Calculated properties

Within r²SCAN, CaMg2Rh (Pnma) is found to have a heat of formation of -0.39 eV/atom.

Within r²SCAN, BaSrAuN (#63) is found to have an E$_{form}$ of the lowest-energy stoichiometric antisite pair of 0.40 eV.

Within r²SCAN, the Ag$_{16}$TiGe$_{7}$O$_{24}$ (1-11) surface (#1) is found to have an E$_{surf}$ of 0.68 J/m^2.

Within r²SCAN+rVV10, Y$_{10}$S$_{19}$ (#86) is found to have a volume of 20.2 Å³/atom.

Within r²SCAN, for its lowest face, HfNiBi (#51) is found to have a surface energy γ of 0.08 J/m^2 and a WF of 4.18 eV.

Experimentally, SnSe (Cmcm) has a formation enthalpy of -94.5 kJ/mol (β, 298 K). Within r²SCAN+rVV10, β-SnSe (Cmcm) is found to have a heat of formation of -0.46 eV/atom.

Within G0W0 with spin-orbit coupling, Sr$_{23}$Hf$_{4}$SnO$_{32}$ (#65) is found to have a theoretical band gap E$_{g}$ of 4.21 eV.

Within r²SCAN, LaAuTe2 (Pbcm) is found to have a density of 8.20 g cm⁻³, an energy relative to competing phases of 3 meV atom⁻¹ and a cohesive energy of 4.19 eV/atom.

Within HSE, SbSe (#64) is found to have a theoretical minimum direct band gap of 0.67 eV.

Within r²SCAN+U, SrCu$_{23}$O$_{24}$ (#2) is found to have a density of 6.16 g cm⁻³ and an energy relative to competing phases of 29 meV atom⁻¹.

Ba3ZnON2 (P4/mmm) was studied in r²SCAN+rVV10, where its heat of formation equals -1.27 eV/atom.

Within r²SCAN, Heusler Co$_{2}$FeGa is found to have an rms Fermi velocity of 6.82 10⁵ m/s, an unscreened plasma frequency along a of 5.96 eV, a plasma frequency along the b axis of 5.96 eV and a c-axis plasma frequency of 5.96 eV.

the Lu$_{16}$O$_{15}$Se$_{8}$S (010) surface (#8) was studied in r²SCAN, where its E$_{surf}$ equals 0.95 J/m^2.

Within r²SCAN+rVV10, Y$_{5}$SiTe$_{4}$ (#87) is found to have a magnetization M of 0.00 μ_B/atom.

Measurements on LiInW2O8 (C2/c) find a volume of 11.47 Å³/atom (293 K, diffraction). Within r²SCAN, LiInW2O8 (C2/c) is found to have a volume of 11.5 Å³/atom.

the Nb$_{4}$Ni$_{4}$Si$_{7}$ (101) surface (#139) (spin-restricted) was studied in r²SCAN, where its E$_{surf}$ equals 2.09 J/m^2.